Ru2AlGa (space group P4/mmm) was studied in PET-OMAD-S (machine-learned potential), where its shear modulus (Hill average) equals 94.64 GPa, its Young's modulus (Hill average) equals 246.4 GPa, its highest zone-centre vibration of the computed cell equals 344.8 cm⁻¹, its energy of mixing from RuAl and RuGa in the Pm-3m structure equals -4.975 meV/atom, its Poisson's ratio (Hill average) equals 0.302 and its longitudinal speed of sound in a polycrystal equals 5.963 km/s. AlAs (space group P4/nmm) was studied in rev-vdW-DF2 (remark: without LO-TO splitting), where its top optical phonon equals 381 cm-1. As measured, AlAs (zinc blende, F-43m) has a highest zone-centre phonon of 363 cm⁻¹ (Raman). Within r²SCAN, Hf2NbVN2 (space group Pm) is found to have a volume of 13.5 Å³/atom. Within PBEsol, Be2ZnHgS4 (space group P-42m) ((001)-plane biaxial strain: +1%) is found to have a lowest optical phonon at the zone centre (negative if imaginary) of 64.58 cm⁻¹, a mean electronic relative permittivity of 6.586, a long-wavelength refractive index (mean over directions) of 2.566 and a birefringence (extraordinary less ordinary index) of 0.043. Within MACE-MPA-0 (machine-learned potential), Ta2NbAu6Ga3 (space group Cmmm) is found to have a volume of 17.2 Å³/atom. Within HSEsol, GdCuOSe (space group P4/nmm) is found to have a volume of 16.3 Å³/atom. Ba3Zr2PbO9 (space group P-3m1) (-1.5% biaxial strain in the (0001) plane) was studied in r²SCAN, where its energy relative to the unstrained cell equals 6.185 meV/atom and its mean in-plane stress, positive in tension equals -4.433 GPa. Hf4CO3 (space group P4/mmm) was studied in LAK, where its theoretical band gap equals 0.00 eV.